Simulation summary

## hexagonal Pd5 Zn1 (P-62m), (10-10) surface, 8.2 Å film
DFT (LDA) results
average DOS within approximately ±0.2 eV of the Fermi level: 1.668 states/eV per atom

## Cu2Ga2Se3Te (C2), Zn substituting for Ga, 1 in 8
DFT (LDA) results
theoretical energy of the lowest unoccupied state relative to the highest occupied state: 0.000 eV
theoretical largest Eg near the Fermi energy: 0.299 eV

## Ni2AuZn (Pmmn), (100) surface, 4.2 Å film
GAM results
work function Φ: 4.7 eV

## BaIrIn2 (Cmcm), (110) surface, 12.3 Å film
PET-MAD-S 1.6 (machine-learned potential) results
surface energy per unit area: 0.9 J/m²

## monoclinic Sb2 Se1 Te2 (P2/m)
r2SCAN+D3(BJ) results
theoretical band gap: 0.3 eV
measured: Sb2 Se1 Te2 (R-3m): band gap 0.34 eV (296 K, optical transmission)

## triclinic Hf5 N2 (P-1), Bi_Hf defect (site 3 of 3), 1 in 20
MACE-MPA-0 (machine-learned potential) results
ΔE_sub: 3.6 eV

## HgZn4S2Te3 (R3m), neutral S vacancy (site 1 of 2), 40-atom cell
rMS-RPBEl results
cell spin magnetic moment: 0.097 Bohr magnetons
max. atomic spin moment ms: 0.015 Bohr magnetons

## tetragonal As2 Ba1 Ni1 Ti1 (I-4m2), (100) surface, 8.0 Å film
r2SCAN+rVV10 results
magnetic moment per atom: 0.2 μB per atom

## monoclinic C1 Co1 Fe1 Ge2 La2 (Cm)
PET-OMat-S (machine-learned potential) results
compression modulus: 84 GPa

## In8PAs7 (Amm2), Fe substituting for In (site 3 of 5), 1 in 16
DFT (PBEsol) results
remark: doubtful: the moment doesn't fit the electron count, so bands are partly filled on this k-mesh
cell spin magnetic moment: 4.205 Bohr magnetons
max. atomic spin moment ms: 3.030 Bohr magnetons

## monoclinic Co1 Na1 Ni2 O6 (C2/m), (010) surface, 12.5 Å film
hybrid DFT (HSE06) results
magnetic moment per atom: 0.1 μB per atom

## orthorhombic La4 S1 Sb1 Se2 (Imma), (110) surface, 12.2 Å film
hybrid DFT (HSE06) results
work function Φ: 2.5 eV

## orthorhombic Au1 Ga2 Sn1 Sr1 (Imm2)
PET-MAD-S 1.6 (machine-learned potential) results
atomic volume: 23 A^3/atom

## trigonal Mg1 Se2 Te1 Zn2 (P3m1), Vac_Te (q = 0) defect (next to 3 Mg and 1 Zn), 48-atom cell
DD-r2SCANH results
theoretical largest Eg near the Fermi energy: 1.626 eV
theoretical energy of the lowest unoccupied state relative to the highest occupied state: 1.626 eV

## cubic Ba1 Pd1 Sn1 (P2₁3), (001) surface, 14.2 Å film
BEEF-vdW results
average DOS within approximately ±0.2 eV of the Fermi level: 0.540 states/eV per atom

## Ti2PtNiAl2 (P-6m2), (11-20) surface, 8.7 Å film
hybrid DFT (HSE06) results
theoretical band gap: 0.0 eV